orthorhombic SbPSe in Immm, #71 by SevenNet-0 (machine-learned potential) → formation energy from the elements 0.11 eV/atom
orthorhombic Cs2Se in Fdd2, #43 by GGA-PBEsol → relative permittivity εr (electronic contribution, averaged over directions) 3.978, mean long-wavelength refractive index 1.994, lowest q = 0 optical phonon frequency ν_opt (minus sign if imaginary) 14.56 cm⁻¹
tetragonal ZrCoNiSi2 in I-4m2, #119, +2% uniaxial strain parallel to [001] by AM05 → DOS within ~0.2 eV of EF 0.764 states/eV per atom, largest atomic spin magnetic moment 0.000 μB, strain energy Es 3.050 meV per atom, stress along the uniaxial loading direction (positive for tension) 3.932 GPa
hexagonal Ag2Al in P-62m, #189 by optB88-vdW → DOS within ~0.2 eV of EF 0.304 states/eV per atom
orthorhombic TaTiPd4Zn2 in Cmmm, #65 by optPBE-vdW → formation energy from the elements -0.45 eV/atom
VInF3 in Pm-3m, -3% biaxial strain in the (111) plane by LDA (VWN) → theoretical band gap 0.19 eV
tetragonal ordered Hg0.5Zn0.5S in I-42d, #122 by HSE → formation energy from the elements -0.60 eV/atom
tetragonal ordered Ga0.25Al0.75N in P-4m2, #115, (100) biaxial strain, ε∥ = +2%, ε⊥ = 0 by PET-OMat-S (machine-learned potential) → strain energy Es 12.31 meV per atom, mean in-plane stress σ∥ (positive = tensile) 8.616 GPa
tetragonal CsKTe in P42/mmc, #131 by GGA-PBEsol → C13 8.68 GPa, C33 19.68 GPa, C44 3.21 GPa, νH 0.349, aggregate compressional wave velocity VP 2.375 km/s, isotropic aggregate VS 1.144 km/s
orthorhombic ordered Cd0.25Zn0.75Te0.25S0.25Se0.5 in Amm2, #38 by GGA-PBEsol (remark: doubtful: the gap is so narrow that the bands may be crossed or inverted) → theoretical band gap 0.02 eV
RbLiMgO2 in C2/m by GGA-PBEsol → θD^el 363.2 K
trigonal InAl2N3 in P-3m1, #164, +2% uniaxial strain parallel to [1-100] by B3LYP → theoretical band gap 4.00 eV
orthorhombic Ba2WO5 in Pnma, #62 by RS-DDH → theoretical band gap 4.93 eV [experiment: band gap 3.9 eV (powder, UV-vis diffuse reflectance)]
trigonal WSTe in P-3m1, #164, (0001) in-plane biaxial strain of +0.8% by B1WC → theoretical smallest direct gap 2.120 eV
BaMg2AsBi in P3m1 by PET-MAD-S 1.6 (machine-learned potential) → lowest q = 0 optical phonon frequency ν_opt (minus sign if imaginary) 71.22 cm⁻¹, mean phonon thermal conductivity κph at a temperature of 300 K 2.768 W/m·K, lattice thermal conductivity perpendicular to the c axis at 300 K 2.845 W/m·K, κL,c(300 K) 2.615 W/m·K, average lattice thermal conductivity of the isotopically pure crystal at 300 K 2.781 W/m·K
hexagonal Ti2WC2Si in P63mc, #186 by PET-OMAD-S (machine-learned potential) → G_Hill 120.1 GPa, Young's modulus (Voigt–Reuss–Hill average) 301.1 GPa, C11 322.3 GPa, C12 108.1 GPa, C13 163.7 GPa, C33 328.5 GPa
monoclinic ZrTiVSi6 in Cm, #8 by N12 → DOS within ~0.2 eV of EF 0.587 states/eV per atom
BaCuAs in P63/mmc by r²SCAN → volume 25.1 Å^3/atom
trigonal Al6P2AsSb3 in P3m1, #156 by evGW0@r2SCAN → theoretical band gap 1.17 eV
Pb4SnTe5 in R-3m, -3% biaxial strain in the (0001) plane by rev-vdW-DF2 (remark: without LO-TO splitting) → highest phonon wavenumber at q = 0 (without LO–TO splitting) 129 cm⁻¹
LaPtAs in I41md by OFR2 → formation energy from the elements -1.38 eV/atom
orthorhombic Zn6SeSTe4 in I222, #23 by r²SCAN → volume 23.6 Å^3/atom
orthorhombic ordered Ga0.125Al0.875N in Cmmm, #65, (001) in-plane biaxial strain of +1% by PET-OMat-S (machine-learned potential) → strain energy Es 3.315 meV per atom, mean in-plane stress σ∥ (positive = tensile) 6.141 GPa
hexagonal BaCuGe in P63/mmc, #194 by r²SCAN → density ρ 5.820 g/cm^3, average nearest-neighbor distance 2.805 angstrom, unit-cell parameter a 4.261 angstrom, lattice constant c 9.928 angstrom, mean bond length between the Cu site and its 3 nearest neighbours 2.460 angstrom